formula  space group  case  theory  result  measured
orthorhombic LuPdGa2  Cmcm  -  r2SCAN  volume 17.6 Å³/atom  -
cubic Os2MnSi  Fm-3m  -  r2SCAN  largest atomic moment 3.13 μB; magnetisation 0.00 T; size of the spin polarisation at Fermi level 0.0 %; lead of parallel spins over the best other order -42 meV per magnetic atom  -
tetragonal germanium phosphide  I4mm  -  r2SCAN+D4  volume 17.8 Å³/atom  GeP (C2/m): volume = 20.75 Å³/atom (90 K, diffraction)
orthorhombic Ta3Fe2OsSb3  Imm2  -  PBE  volume 18.5 Å³/atom  -
orthorhombic K4Sb2S7  Fmm2  -  r2SCAN+rVV10  volume 29.4 Å³/atom  -
L12 Pt3Pb  Pm-3m  treated as non-magnetic  r2SCAN  density 19.19 g/cm³; cohesive energy 5.08 eV/atom; states at Fermi level 0.29 per eV per atom  -
Fe2Co2Al  R-3m  -  r2SCAN  lead of parallel spins with both orders on one structure 206.3 meV per magnetic atom; change of the lead of parallel spins for each 1% more volume -1.39 meV per magnetic atom; excess volume of parallel spins over the opposed order -0.89 %; size of the moments with parallel spins over that in the opposed order 1.03  -
hexagonal LiCaAs  P-62m  -  r2SCAN+rVV10  formation energy -1.23 eV/atom  -
MgMnZn2  Fm-3m  -  r2SCAN  net magnetic moment 0.94 μB/atom  -
rhombohedral CsBaBr3  R3c  -  r2SCAN+rVV10  volume 45.4 Å³/atom  -
orthorhombic BaCu2SiS4  I222  -  r2SCAN+rVV10  density 4.02 g/cm³; energy above competing phases 48 meV/atom; cohesive energy 4.51 eV/atom  -
tetragonal RhBe2  I4/mmm  -  r2SCAN  formation energy -0.54 eV/atom  -
BeZrN2  P21/c  -  PBE  density 5.25 g/cm³; energy above competing phases 87 meV/atom; cohesive energy 6.37 eV/atom  -
hexagonal Sr2MnSF4  P63/mmc  -  r2SCAN+U  formation energy -3.43 eV/atom  -
3R-tantalum disulfide  R3m  -  r2SCAN+rVV10  volume 19.6 Å³/atom  TaS2 (Fmm2): volume = 35.06 Å³/atom (diffraction)
tetragonal Ta3OsC  P4/nmm  -  r2SCAN  density 17.09 g/cm³; cohesive energy 8.41 eV/atom; states at Fermi level 0.33 per eV per atom  -